Computed values

MACE-MPA-0+D3(BJ) (machine-learned potential) gives K$_{2}$PtAs$_{2}$ (space group No. 63) (remark: doubtful: it relaxed to a cell whose proportions differ from the given one's by over 8%) a cell volume per atom of 26.8 Å³/atom. DFT-PBEsol gives BiSbO$_{3}$ (space group No. 33) a cell volume per atom of 17.1 Å³/atom. r²SCAN+D4 gives Cu$_{2}$InAlTe$_{2}$Se$_{2}$ (space group No. 1) a cell volume per atom of 25.5 Å³/atom. revTPSS predicts that W$_{2}$GaC (space group No. 194) (at 6 GPa) has a cell volume per atom of 12.6 Å³/atom. DFT-r2SCAN predicts that NiAg$_{3}$In$_{2}$ (space group No. 10) has a cell volume per atom of 17.5 Å³/atom. DFT-HSE06 predicts that Mg$_{2}$SnZn$_{2}$O$_{5}$ (space group No. 160) has a cell volume per atom of 12.9 Å³/atom. DFT-r2SCAN gives Cu$_{3}$BiSe$_{4}$ (space group No. 12) a cell volume per atom of 20.5 Å³/atom. r²SCAN+D3(BJ) gives YTeBr (space group No. 59) ((001)-plane biaxial strain: +2%) a cell volume per atom of 35.9 Å³/atom. PET-OMat-S (machine-learned potential) gives MgZnPb$_{2}$As$_{4}$ (space group No. 82) a cell volume per atom of 28.9 Å³/atom. DFT-r2SCAN predicts that Fe$_{4}$Si$_{3}$Ge (space group No. 229) has a cell volume per atom of 10.5 Å³/atom. In experiments on BaCdO2 (Pnma), the volume is 16.86 Å³/atom (diffraction). DFT-r2SCAN predicts that BaCdO$_{2}$ (space group No. 152) has a cell volume per atom of 19.6 Å³/atom. PET-OMAD-S (machine-learned potential) gives Lu2Al2GaN5 (space group R-3m) a cell volume per atom of 10.3 Å³/atom. DFT-r2SCAN gives Ga$_{3}$AlSbAs$_{3}$ (space group No. 38) a cell volume per atom of 24.4 Å³/atom. revTPSS predicts that Zr$_{2}$MoPd (space group No. 123) has a cell volume per atom of 18.2 Å³/atom. rVV10 predicts that W$_{2}$MnSe$_{4}$Te$_{2}$ (space group No. 156) (remark: not the ground state) has a cell volume per atom of 23.2 Å³/atom. vdW-DF-C09 gives KLiCu2Br4 (space group I222) a cell volume per atom of 25.4 Å³/atom. PET-OMAD-S (machine-learned potential) gives half-Heusler VCoSn a cell volume per atom of 15.7 Å³/atom. TPSS gives ScPdNiIn (space group No. 216) a cell volume per atom of 16.3 Å³/atom. Experiment gives unstrained SrSiO3 (C2/c) a volume of 14.92 Å³/atom (293 K, diffraction). DFT-PBEsol predicts that alpha-SrSiO$_{3}$ (space group No. 15) ((100)-plane biaxial strain: +0.8%) has a cell volume per atom of 14.9 Å³/atom. DFT-r2SCAN predicts that CdPb$_{3}$Se$_{3}$Te (space group No. 160) has a cell volume per atom of 32.7 Å³/atom. DFT-PBEsol gives InAl4GaN6 (space group Cm) a cell volume per atom of 11.3 Å³/atom. rev-vdW-DF2 predicts that Sn$_{3}$Ge$_{2}$S$_{10}$ (space group No. 164) has a cell volume per atom of 21.8 Å³/atom. DFT-PBEsol gives In$_{3}$Al$_{2}$P$_{2}$As$_{3}$ (space group No. 160) ((0001)-plane biaxial strain: -1%) a cell volume per atom of 24.5 Å³/atom. r²SCAN+SOC gives La$_{2}$PtAu (space group No. 166) a cell volume per atom of 28.5 Å³/atom.